DFT results

Crystal; Symmetry; System; Theory; Remark; Result; experiment
monoclinic BaHfN2; P21/c, #14; -; DFT-HSE06; -; theoretical bandgap energy 2.58 eV; BaHfN2 (P4/nmm): band gap 2.17 eV (polycrystal, optical absorption edge)
monoclinic F5KSi; Cm, #8; (001) surface plane; r2SCAN+rVV10; -; surface energy γ 0.05 J m-2; -
rhombohedral Cr8K5S16; R-3m, #166; -; DFT-r2SCAN; the magnetic order is undecided; "largest atom-resolved magnetic moment 2.73 μ_B; J_s 0.38 T; magnitude of the spin polarization at the Fermi level 100 %; magnetic energy difference ΔE = E_other − E_FM (lowest-energy other order) 0.0 meV per magnetic atom"; -
monoclinic NaP2Pd; C2/c, #15; -; DFT-r2SCAN; -; atomic volume 17.5 Å³ per atom; -
rhombohedral COS; R3m, #160; (12-32) surface plane; r2SCAN+rVV10; -; surface energy γ 0.13 J m-2; -
orthorhombic As4KRh4Sr; Cmmm, #65; -; DFT-r2SCAN; -; ΔE_f -0.79 eV/atom; -
orthorhombic SnTa6Te; Cmcm, #63; -; DFT-r2SCAN; -; theoretical bandgap energy 0.00 eV; -
monoclinic Li29Zn2O(CN2)15(NH2); Cm, #8; -; DFT-r2SCAN; -; ΔE_f -0.72 eV/atom; -
cubic Ga3Na3Sb4; I-43d, #220; -; DFT-HSE06; -; "theoretical minimum vertical gap between the valence and conduction bands 0.75 eV; theoretical band-gap energy (incl. SOC) 0.31 eV"; -
tetragonal Co2GeMg2Sn; P4/nmm, #129; -; DFT-r2SCAN; -; "modulus of rigidity (G) 39 GPa; Young's modulus 100 GPa"; -
Gd12Ga4O23; Pm; gap: HSE06, wavelength: 589, thickness: 500; r2SCAN with independent particles and HSE06's gap, where absorption reaches 1 per μm; by direct transitions alone, 0.22 eV above the indirect gap; threshold energy hν for an absorption coefficient of 1 per micron 3.72 eV; -
cubic CaH2; Fm-3m, #225; -; DFT-HSE06; -; theoretical minimum vertical gap between the valence and conduction bands 4.17 eV; -
trigonal As3Ba4CsLi3; P3m1, #156; -; r2SCAN+rVV10; -; atomic volume 36.3 Å³ per atom; -
trigonal AlGaS3; P31c, #159; -; r2SCAN+rVV10; -; "formation energy ΔE_cp relative to the most competing phases 18 meV atom⁻¹; cohesive energy 4.22 eV/atom"; -
NiAl; P213; no spin; DFT-r2SCAN; -; bulk modulus K 170 GPa; NiAl (Pm-3m): bulk modulus 158 GPa
monoclinic AuBN2Pd2Ti3; P2/m, #10; (103) surface plane; DFT-r2SCAN; -; work function Φ 4.06 eV; -